When anatase titanium dioxide (I41/amd) (-0.75% uniaxial deformation along [100]) is calculated with PET-MAD-S 1.6+D3(BJ) (machine-learned potential), the energy relative to the unstrained cell is 0.539 meV/atom and the uniaxial stress, positive in tension is -1.939 GPa.
When orthorhombic Cs3BrCl2 (Cmcm) is calculated with r²SCAN, the mean electron effective mass is 0.42 m_e.
When tetragonal Ni2Nb3 (I4/mmm) (with the lattice vectors of Nb3Pd2) is calculated with HSE (remark: without LO-TO splitting), the highest zone-center phonon frequency is 180 cm-1.
When trigonal Sc2Cu2GeSn (P3m1) is calculated with WC, the density of states within about 0.2 eV of the Fermi level is 0.201 states/eV per atom.
When tetragonal Si5Ge (I-4m2) is calculated with HSE, the calculated band gap is 1.14 eV.
We ran RPA@r2SCAN on Ta3W2Mo (P2/m) and found that its formation energy is -0.04 eV/atom.
We ran GGA-PBEsol on hexagonal TaVCO (P-6m2) and found that its formation energy is -0.87 eV/atom.
When Na2LaInTe4 (P2/m) is calculated with GGA-PBEsol, the volume is 31.8 Å³/atom.
We ran r²SCAN on monoclinic WLuN3 (P21/m) and found that its mean electron effective mass is 0.45 m_e.
When orthorhombic AlV2 (Cmcm) (pressurized to 9 GPa) is calculated with HSE, the density of states within about 0.2 eV of the Fermi level is 0.533 states/eV per atom.
When trigonal Mg2CaSb2 (P-3m1) (+0.5% uniaxial deformation along [11-20]) is calculated with r²SCAN (remark: without LO-TO splitting), the highest zone-center phonon frequency is 252 cm-1.
When tetragonal Cu2SrTe2 (I4/mmm) is calculated with r2SCAN+D3(BJ) (remark: doubtful: it includes the strain energy of another functional's geometry), the formation energy is -0.72 eV/atom.
When tetragonal ZnPd2Ti (P4/mmm) is calculated with r²SCAN, the formation energy is -0.57 eV/atom.
We ran r²SCAN on Sr4AsBiO (I4mm) (on the lattice of Sr4PBiO) and found that its lowest optical phonon at the zone centre (negative if imaginary) is 63.09 cm⁻¹, its mean electronic relative permittivity is 7.349 and its long-wavelength refractive index (mean over directions) is 2.711.
We ran HSE on cesium sodium iron chloride double perovskite (Fm-3m) (under +0.75% shear between [001] and [110]) and found that its largest spin moment on one atom is 4.197 μB, its energy relative to the unstrained cell is 0.059 meV/atom and its shear stress is 0.089 GPa. Experiment gives unstrained Cs2NaFeCl6 (Fm-3m) an ordered moment of 3.4 μB (for Fe, 1.5 K, neutron powder diffraction).
We ran GLLB-SC on tetragonal CdZn2BeS4 (P-42m) and found that its hole mass (harmonic mean over directions) is 0.485 m_e.
When rhombohedral Bi2CaSrO6 (R3) (biaxially strained by -0.75% in the (10-10) plane) is calculated with revPBE0, the volume is 15.4 Å³/atom.
When tetragonal InAlCa (I4/mmm) is calculated with PET-OMat-S (machine-learned potential), the shear modulus (Hill average) is 22.71 GPa, the Young's modulus (Hill average) is 57.21 GPa, the elastic constant C11 is 61.89 GPa, the elastic constant C12 is 26.41 GPa, the elastic constant C13 is 26.37 GPa and the elastic constant C33 is 77.02 GPa.
When monoclinic SnThLi2Se4 (P2/m) (biaxially strained by -3% in the (001) plane, cell otherwise fixed) is calculated with r²SCAN, the mean distance to the nearest neighbour is 2.827 Å, the shortest distance from Li to its first shell of neighbours is 2.785 Å and the longest distance from Li to its first shell of neighbours is 2.866 Å.
We ran mBEEF on monoclinic InLiCs2I4 (P2/m) (remark: doubtful: it relaxed to a cell whose proportions differ from the given one's by over 8%) and found that its mean electron effective mass is 0.75 m_e.
When monoclinic Zn2CdMgTe2S2 (P2) is calculated with GGA-PBEsol (remark: doubtful), the mean electronic relative permittivity is 7.088 and the long-wavelength refractive index (mean over directions) is 2.662.
We ran GGA-PBEsol on orthorhombic Ga2Ru (Fddd) (biaxially strained by +2% in the (100) plane, cell otherwise fixed) and found that its energy relative to the unstrained cell is 14.58 meV/atom and its mean in-plane stress, positive in tension is 7.974 GPa.
When NbRh3 (Pm-3m) (-1.5% biaxial strain in the (110) plane) is calculated with r²SCAN, the lowest optical phonon at the zone centre (negative if imaginary) is 143.6 cm⁻¹.
When orthorhombic Al2Ga2N3Sb (Cmm2) is calculated with PBEsol+D3(BJ), the density of states within about 0.2 eV of the Fermi level is 0.323 states/eV per atom.